Simulation summary

Si2 Zr1 (Cmcm) by HSE12s+SOC => average volume per atom 16.5 Å3/atom; vs observed: volume 16.79 Å³/atom (diffraction)
SrMnSn (P4/nmm), at 2 GPa by r2SCAN meta-GGA => unit-cell parameter a 4.618 angstrom, lattice parameter c 7.574 angstrom, density 5.372 g/cm3, mean nearest-neighbour distance 3.003 angstrom, shortest Sn–neighbor distance in the first coordination shell 2.815 angstrom, distance from Sn to its farthest first-shell neighbor 2.815 angstrom; vs observed: SrMnSn (P4/nmm) at ambient pressure: a = 4.659, c = 7.743 Å (diffraction)
La1 Li1 O2 (R3̄m) by WC => harmonic average of the effective mass of holes over crystal directions 0.984 m₀
Al4 As1 B2 N5 (P3m1) by DFT (PBEsol) => electronic density of states near the Fermi level (within about 0.4 eV) 0.076 states/eV per atom
Cl4 Ga1 Hg1 (P1̄), external pressure of 4 GPa by HSE06+D3 => distance from Ga to its farthest first-shell neighbor 2.222 angstrom, dilatation ΔV/V -20.56 %
Ba1 Ga2 Ge1 O6 (R3̄) by r2SCAN meta-GGA => G_Hill 52.34 GPa, Young's modulus (Voigt–Reuss–Hill average) 136.6 GPa, elastic tensor component C11 276.3 GPa, elastic tensor component C12 92.18 GPa, elastic tensor component C13 39.04 GPa
Ba6 Hf1 O14 Sn3 (Amm2) by MACE-MPA-0+D3(BJ) (machine-learned potential) => incompressibility 121 GPa
AgTl5 (I4/mcm) by r2SCAN meta-GGA => lowest ω_opt(Γ) (< 0 if imaginary) 16.75 cm-1
Nb2Re2S7Te (Pm), +1.5% uniaxial strain along [010], other dimensions held by HLE17 (remark: doubtful: the gap is so narrow that the bands may be inverted) => harmonic average of the effective mass of holes over crystal directions 1.893 m₀
Hf1 Ir1 (P4/mmm) by DFT (PBEsol) => θD from elastic constants 251.7 K
Cr1 N2 Zr1 (C2/m), parallel magnetic moments by DFT (PBEsol) => calculated bandgap energy 0.00 eV
S1 Te2 Zn3 (C222), (001) in-plane biaxial strain of -2.25%, no out-of-plane cell relaxation by DFT (PBEsol) => strain energy 10.43 meV atom⁻¹, ⟨σ∥⟩ (tension positive) -3.457 GPa
C1 Cl2 F3 I1 (Cmce), -2.4% axial strain in the [001] direction by r²SCAN+D3(BJ) (remark: doubtful) => conduction-band effective mass 4.40 m₀
Br6 Mn1 Ru1 (C2/m) by HSEsol => largest local magnetic moment (spin contribution) 4.523 μ_B
beta-SnS (Cmcm), -0.8% uniaxial strain along [010] by DFT-LDA => calculated bandgap energy 0.19 eV; vs observed: unstrained SnS (alpha-SnS, orthorhombic Pnma): band gap 1.05 eV
ordered Sn₀.₂₅Ge₀.₇₅Se (R3̄m) by DFT (PBEsol) => average volume per atom 22.7 Å3/atom
N2 Na2 Ti1 (P3̄m1) by r2SCAN meta-GGA => density 2.703 g/cm3, mean nearest-neighbour distance 2.190 angstrom, unit-cell parameter a 3.118 angstrom, lattice parameter c 8.890 angstrom, average distance from the Na site to its 3 nearest neighbors 2.334 angstrom
CuAl2-type FeGe₂, -0.75% axial strain in the [001] direction by DFT (PBEsol) => total magnetic moment per atom 0.35 Bohr magnetons per atom
CaMgSb (I4/mmm), -3% uniaxial strain along [001] by r2SCAN meta-GGA => average volume per atom 26.2 Å3/atom
Ga2 Y3 Zn1 (I4/mmm), +1.5% equibiaxial strain in (001) by r2SCAN meta-GGA => unit-cell parameter a 5.110 angstrom, lattice parameter c 21.07 angstrom, density 5.691 g/cm3, mean nearest-neighbour distance 3.087 angstrom, shortest Y–neighbor distance in the first coordination shell 3.081 angstrom, distance from Y to its farthest first-shell neighbor 3.122 angstrom
Cd4 Hg1 Se2 Te3 (R3m), external pressure of 1 GPa by DFT (PBEsol) => average volume per atom 31.2 Å3/atom
As3 P1 Rh4 Ti4 (Pm) by DFT (PBEsol) => E_f -1.02 eV per atom
As2 Cr1 Zr6 (P6̄2m), external pressure of 10 GPa by PBEsol+DMFT => maximum dynamically screened moment of a d shell in the paramagnetic state 0.257 μ_B, max. instantaneous d moment 1.985 μ_B, m*/m_band 1.053
Al5 Ta1 Ti4 (P4/mmm) by MVS => R at 589 nm 50.89 %, optical constant n at 589 nm 2.755, 589 nm extinction coefficient 2.888, optical constant n at 193 nm 2.174, 193 nm extinction coefficient 2.204
As1 Li1 Mn1 (P4/nmm), +0.5% equibiaxial strain in (100) by DFT (PBEsol) => average volume per atom 16.8 Å3/atom; vs observed: unstrained As1 Li1 Mn1 (P4/nmm): volume 18.72 Å³/atom (diffraction)
NaSr2Ca2B3N6 (Fmmm) by HSE06 hybrid DFT => conduction-band effective mass 0.39 m₀
TiBr2I2 (Cmmm), +3.6% shear strain between [001] and [100] by rev-vdW-DF2 (remark: doubtful: the gap is so narrow that the bands may be inverted) => conduction-band effective mass 0.42 m₀
Al3 La2 Zn5 (P4̄m2), external pressure of 4.5 GPa by HSE06 hybrid DFT (remark: doubtful) => electronic density of states near the Fermi level (within about 0.2 eV) 0.313 states/eV per atom
Cr3 Ge2 Mn3 (R32) by r2SCAN meta-GGA => electronic density of states near the Fermi level (within about 0.2 eV) 1.009 states/eV per atom
ordered PbSe₀.₇₅Te₀.₂₅ (Cmmm) by HSE06 hybrid DFT => calculated bandgap energy 0.54 eV
MnGeO₃ ilmenite, -1% equibiaxial strain in (0001) by r2SCAN meta-GGA => largest local magnetic moment (spin contribution) 4.499 μ_B, strain energy 2.856 meV atom⁻¹, ⟨σ∥⟩ (tension positive) -4.139 GPa; vs observed: unstrained MnGeO3 (R-3): ordered moment 4.6 μB (for Mn, 4.2 K, time-of-flight neutron powder diffraction)
UNiSb (P63/mmc) by HSE06 hybrid DFT => spin polarisation of the electronic states near the Fermi level 37.36 %, largest local magnetic moment (spin contribution) 2.328 μ_B